{"formula": "Sr4Sb2O(100) slab", "sg": "I4mm, #107", "case": "7.4 Å slab", "xc": "SCAN+rVV10", "work function Φ [eV]": 3.18}
{"formula": "YAu2Al3", "sg": "P6/mmm, #191", "case": "neutral gold self-interstitial (Au_i), supercell size: 54 atoms, reference: pure elements", "xc": "r2SCAN", "formation energy [eV]": -0.15}
{"formula": "Pb3Cd2S5", "sg": "C2/m", "xc": "HSE06", "volume per atom [Å³ per atom]": 24.2}
{"formula": "UPtAl(10-10) slab", "sg": "P-62m, #189", "case": "17.8 Å slab", "xc": "LDA", "calculated bandgap [eV]": 0.00, "experiment": "bulk UPtAl (P-62m): band gap 0 eV (a metal, no gap)"}
{"formula": "PtTa2S2Se4", "case": "phosphorus substitutional on selenium (P_Se) (3-fold site) in a sheet, with 25% phosphorus", "xc": "r²SCAN+rVV10", "remark": "doubtful", "work function Φ [eV]": 5.72}
{"formula": "Ni6Zn2Ge", "sg": "P-62m, #189", "xc": "r2SCAN", "D(E) averaged from about 0.2 eV below to about 0.2 eV above EF [states/eV per atom]": 0.712}
{"formula": "Sc4AuGa3(110) slab", "sg": "P4/mmm, #123", "case": "7.1 Å slab", "xc": "PBEsol", "calculated bandgap [eV]": 0.00}
{"formula": "Zr4CuC2N(11-20) slab", "sg": "R-3m, #166", "case": "6.6 Å slab", "xc": "HSE06", "work function Φ [eV]": 2.83}
{"formula": "Nb2Co2SiGe", "sg": "P-4m2", "xc": "HSE06", "G_Hill [GPa]": 120.2, "E_Hill [GPa]": 303.3, "energy of mixing ΔE_mix (reference states: NbCoGe and NbCoSi, both in space group F-43m) [meV per atom]": 1.088, "Hill-averaged Poisson ratio": 0.262, "aggregate compressional wave velocity VP [km/s]": 6.976, "S-wave velocity of the polycrystalline material [km/s]": 3.962}
{"formula": "SnGe3Si2N8", "sg": "C2/m, #12", "case": "neutral germanium monovacancy (V_Ge) (6-fold site), supercell size: 28 atoms, reference: pure elements", "xc": "PBEsol", "formation energy [eV]": 6.78}
{"formula": "PuCl3", "sg": "P63/m", "case": "(0001) surface, 8.3 Å film", "xc": "LDA+U", "remark": "doubtful", "D(E) averaged from about 0.2 eV below to about 0.2 eV above EF [states/eV per atom]": 0.664, "spin polarisation near the Fermi level [%]": 100}
{"formula": "Ta3B2", "sg": "P4/mbm, #127", "case": "niobium substitutional on tantalum (Nb_Ta) (12-fold site), substituted fraction x = 1/24", "xc": "PBEsol", "D(E) averaged from about 0.4 eV below to about 0.4 eV above EF [states/eV per atom]": 0.286}
{"formula": "LaIrSn3", "case": "slab model of the (100) surface, ≈10-Å-thick layer with the outermost Sn substituted by Al, indices in the ordered crystal's lattice basis", "xc": "HSE12", "D(E) averaged from about 0.2 eV below to about 0.2 eV above EF [states/eV per atom]": 0.377}
{"formula": "CrAlSe3", "sg": "Cmc2_1, #36", "case": "free-standing 2D crystal, 1-layer", "xc": "rVV10", "total magnetic moment per atom [Bohr magnetons per atom]": 0.60}
{"formula": "Hf4ZrTiN6", "sg": "P3, #143", "case": "neutral hafnium monovacancy (V_Hf) (site 1 of 2), supercell size: 36 atoms, reference: pure elements", "xc": "PBEsol", "formation energy [eV]": 4.01}
{"formula": "In3N2As", "sg": "Cm", "case": "neutral In vacancy (site 6 of 6), 36-atom cell, from the pure elements", "xc": "MS0", "remark": "doubtful: it includes the strain energy of another functional's geometry", "formation energy [eV]": 1.48}
{"formula": "CsSrSbBr6(11-20) slab", "sg": "P312, #149", "case": "3.8 Å slab", "xc": "r2SCAN", "remark": "doubtful: the cells may differ in a second way, such as a distortion that only some of them made, so their differences needn't come from the stated change", "ionization energy [eV]": 6.56}
{"formula": "Sr3Ag8Sn", "sg": "Cm, #8", "xc": "r2SCAN", "D(E) averaged from about 0.4 eV below to about 0.4 eV above EF [states/eV per atom]": 0.390}
{"formula": "Nb3V4Sn2", "sg": "P-3m1, #164", "xc": "PBEsol", "D(E) averaged from about 0.4 eV below to about 0.4 eV above EF [states/eV per atom]": 1.038}
{"formula": "Cu2SiS3(100) slab", "sg": "Cmc2_1, #36", "case": "5.4 Å slab", "xc": "mBEEF", "remark": "doubtful: it includes the strain energy of another functional's geometry", "surface energy γ [J/m²]": 0.16}
{"formula": "SrMg9Ag2", "sg": "P6/mmm, #191", "case": "copper substitutional on silver (Cu_Ag), substituted fraction x = 1/12", "xc": "BEEF-vdW", "D(E) averaged from about 0.4 eV below to about 0.4 eV above EF [states/eV per atom]": 0.419}
{"formula": "Pd2AsTe(11-20) slab", "sg": "P-6m2, #187", "case": "6.0 Å slab", "xc": "MGGAC", "work function Φ [eV]": 5.07}
{"formula": "Ga5Ge(010) slab", "sg": "Cmmm, #65", "case": "17.9 Å slab", "xc": "PET-MAD-S 1.6 (machine-learned potential)", "surface energy γ [J/m²]": 0.56}
{"formula": "CeFe4As12", "sg": "Im-3", "case": "neutral N interstitial, 34-atom cell, from the pure elements", "xc": "r2SCAN", "formation energy [eV]": 2.34}
{"formula": "BiTeCl", "sg": "P6_3mc, #186", "case": "free-standing 2D crystal, 2-layer-thick film", "xc": "HSE06@PBE", "remark": "doubtful", "ionization energy [eV]": 5.46}
{"formula": "Pt4Pd3", "sg": "Immm", "case": "(100) surface, 5.5 Å film", "xc": "MACE-MPA-0 (machine-learned potential)", "surface energy γ [J/m²]": 1.88}
{"formula": "SrCa2Mg2Ga2(11-20) slab", "sg": "R-3m, #166", "case": "12.1 Å slab", "xc": "HSE06", "remark": "doubtful: it includes the strain energy of another functional's geometry", "surface energy γ [J/m²]": 0.79}
{"formula": "Ta7Nb5Cr4", "sg": "P-43m, #215", "xc": "WC", "D(E) averaged from about 0.4 eV below to about 0.4 eV above EF [states/eV per atom]": 1.246}
{"formula": "SnGe", "sg": "P-6m2, #187", "case": "neutral tin monovacancy (V_Sn) (site 2 of 3), 36-site supercell", "xc": "r2SCAN", "remark": "doubtful: the moment doesn't fit the electron count, so bands are partly filled on this k-mesh", "net magnetic moment of the simulation cell (spin only) [μ_B]": 0.726, "maximum site-projected spin moment [μ_B]": 0.151}
{"formula": "BiSbS3", "sg": "C2/m, #12", "case": "free-standing 2D crystal, 1-layer", "xc": "HSE06+D3", "mean NN distance [angstrom]": 2.506, "separation of the outermost nuclei along the surface normal [angstrom]": 6.582, "lattice parameter a [angstrom]": 3.827, "lattice constant b [angstrom]": 14.46}
{"formula": "Ta3Mo5", "sg": "P4/mmm, #123", "case": "neutral tantalum monovacancy (V_Ta) (site 2 of 2), 32-atom simulation cell, Ta-rich chemical potentials", "xc": "r²SCAN+SOC", "formation energy [eV]": 5.03}
{"formula": "ZnGaNO", "sg": "Pca21", "case": "Ge substituting for Ga, 1 in 8", "xc": "HSE06", "remark": "doubtful: it includes the strain energy of another functional's geometry", "substitution energy [eV]": 1.87}